When SrMgPt intermetallic (#62) is calculated with r2SCAN meta-GGA, the volume is 24.0 Å³ per atom.
When BaMg$_{5}$In$_{2}$Te (barium magnesium indium telluride) (#139) is calculated with r²SCAN+rVV10, the width of the hyperbolic range of photon energy is 0.33 eV, the chroma C* is 2, the lightness L* is 89, the redness a* is 1, the yellowness b* is -2 and the least plasma energy over polarisations is 1.18 eV.
Experiment gives BN (hexagonal (layered), P63/mmc) a smallest direct gap of 6.42 eV (film, 300 K, photocurrent excitation spectroscopy). When BN (Cmme) is calculated with HSE06 hybrid DFT, the calculated least direct gap is 4.36 eV.
When CuZnTeI (#156) is calculated with HSE06 hybrid DFT, the calculated band gap is 2.33 eV.
When CaNi2As2 (I4/mmm) (wavelength: 520, thickness: 10) is calculated with r²SCAN, for the best-conducting or the mean polarisation, the energy of the lowest plasmon for the best-conducting or the mean polarisation is 2.81 eV.
When HgNbS$_{2}$ (mercury niobium sulfide) (#26) is calculated with r²SCAN+rVV10, the energy above competing phases is -13 meV/atom and the states at Fermi level is 0.50 per eV per atom.
We ran r2SCAN meta-GGA on Pt$_{2}$NbAl intermetallic (#194) and found that its net magnetic moment is 0.00 μB per atom.
Experimentally, BaMoO4 (I41/a) has a volume of 16.67 Å³/atom (298 K, diffraction). We ran r2SCAN meta-GGA on barium molybdate(VI) (BaMoO$_{4}$) (#143) and found that its volume is 21.1 Å³ per atom.